Experimentally, Bi2O3 (P21/c) has a formation enthalpy of -570.7 kJ/mol (298 K, Kubaschewski thermochemical tables). According to DFT (LDA), α-Bi2O3 [P21/c] has an energy of formation of -1.46 eV per atom.